Computed values

When cubic LiBa4B3N6 (#229) is calculated with DFT (LDA), the lowest optical phonon at the zone centre (negative if imaginary) is -164.0 cm⁻¹, the mean electronic relative permittivity is 4.578, the long-wavelength refractive index (mean over directions) is 2.140 and the birefringence (extraordinary less ordinary index) is 0.000. We ran DFT (PBEsol) on tetragonal ordered CuIn0.5Ga0.5S2 (#82) and found that its lowest optical phonon at the zone centre (negative if imaginary) is 76.03 cm⁻¹. We ran PET-OMat-S (machine-learned potential) on trigonal ZrTaNb (#156) and found that its lowest optical phonon at the zone centre (negative if imaginary) is 112.6 cm⁻¹. We ran SevenNet-l3i5 (machine-learned potential) on Cu2ZnSnS4 (I-4) (+2% uniaxial strain along [001]) and found that its lowest optical phonon at the zone centre (negative if imaginary) is 70.15 cm⁻¹. When orthorhombic HfSH2 (#31) (cell parameters taken from HfSeH2) is calculated with DFT (r2SCAN), the lowest optical phonon at the zone centre (negative if imaginary) is 62.87 cm⁻¹. We ran MACE-MPA-0 (machine-learned potential) on trigonal ordered Mg0.25Hg0.75S (#156) (sheared by +4.5% between the [1-100] and [0001] axes) and found that its lowest optical phonon at the zone centre (negative if imaginary) is 22.34 cm⁻¹. When C54-TiSi2 (+2.4% strain applied along the [100] axis) is calculated with MACE-MPA-0 (machine-learned potential), the lowest optical phonon at the zone centre (negative if imaginary) is 179.1 cm⁻¹. We ran DFT (LDA) on SnSi5 (P2/m) and found that its lowest optical phonon at the zone centre (negative if imaginary) is 60.67 cm⁻¹. We ran hybrid DFT (HSE06) on trigonal ordered Si0.5Ge0.5 (#156) (at 1.5 gigapascals) and found that its lowest optical phonon at the zone centre (negative if imaginary) is 61.55 cm⁻¹. When tetragonal CuIn3Sb2Te2 (#115) (-2% strain applied along the [100] axis) is calculated with DFT (r2SCAN), the lowest optical phonon at the zone centre (negative if imaginary) is 35.44 cm⁻¹. When rhombohedral CaZnSbH (#166) is calculated with DFT (PBEsol), the lowest optical phonon at the zone centre (negative if imaginary) is 61.93 cm⁻¹. When chalcopyrite BeSiN2 is calculated with DFT (r2SCAN), the lowest optical phonon at the zone centre (negative if imaginary) is 457.2 cm⁻¹, the mean lattice thermal conductivity at 300 K is 167.6 W/(m K), the lattice thermal conductivity across the c axis at 300 K is 157.1 W/(m K), the lattice thermal conductivity along the c axis at 300 K is 188.8 W/(m K) and the mean lattice thermal conductivity at 300 K with a single isotope of each element is 175.2 W/(m K). We ran DFT (r2SCAN) on rhombohedral CsHF2 (#166) and found that its lowest optical phonon at the zone centre (negative if imaginary) is 85.23 cm⁻¹, its mean electronic relative permittivity is 1.789, its long-wavelength refractive index (mean over directions) is 1.338 and its birefringence (extraordinary less ordinary index) is 0.020. When rhombohedral PbMnF6 (#166) is calculated with DFT (PBEsol), the lowest optical phonon at the zone centre (negative if imaginary) is -32.67 cm⁻¹. When orthorhombic Cu5Ga (#65) (+2% biaxial strain parallel to (001), zero out-of-plane strain) is calculated with DFT (PBEsol), the lowest optical phonon at the zone centre (negative if imaginary) is 125.4 cm⁻¹. When ZrHfSe2Te2 (P2/m) is calculated with rVV10, the lowest optical phonon at the zone centre (negative if imaginary) is 38.29 cm⁻¹. When trigonal ordered Hf0.2Zr0.8S0.6Se1.4 (#156) (+1% strain applied along the [11-20] axis) is calculated with rVV10, the lowest optical phonon at the zone centre (negative if imaginary) is 13.40 cm⁻¹. When orthorhombic MoS3 (#74) (+1% (001) biaxial strain) is calculated with GFN1-xTB (tight binding), the lowest optical phonon at the zone centre (negative if imaginary) is 81.16 cm⁻¹. We ran r²SCAN+D3(BJ) on Sb4S5 (P21) and found that its lowest optical phonon at the zone centre (negative if imaginary) is 24.35 cm⁻¹. We ran hybrid DFT (HSE06) on trigonal RbMgSbI6 (#149) (at 6 gigapascals) and found that its lowest optical phonon at the zone centre (negative if imaginary) is -34.30 cm⁻¹. We ran PET-OMAD-S+D3(BJ) (machine-learned potential) on HgF2 (Pnma) and found that its lowest optical phonon at the zone centre (negative if imaginary) is 38.74 cm⁻¹. We ran r²SCAN+D3(BJ) on TaTiMoS6 (P3m1) and found that its lowest optical phonon at the zone centre (negative if imaginary) is 22.37 cm⁻¹. We ran DFT (r2SCAN) on orthorhombic Y3Sc2GaN6 (#65) and found that its lowest optical phonon at the zone centre (negative if imaginary) is -239.3 cm⁻¹. When zincblende ZnS (#216) (+2% strain applied along the [001] axis) is calculated with r²SCAN+D4, the lowest optical phonon at the zone centre (negative if imaginary) is 274.7 cm⁻¹, the mean electronic relative permittivity is 5.436, the long-wavelength refractive index (mean over directions) is 2.331 and the birefringence (extraordinary less ordinary index) is 0.022. In experiments on unstrained ZnS (F-43m), the refractive index is 2.37 (at 589 nm). In experiments on unstrained ZnS (wurtzite, P63mc), the size of the birefringence is 0.004 (single crystal, at 1400 nm). In experiments on unstrained ZnS (zincblende, F-43m), the electronic permittivity is 5.14.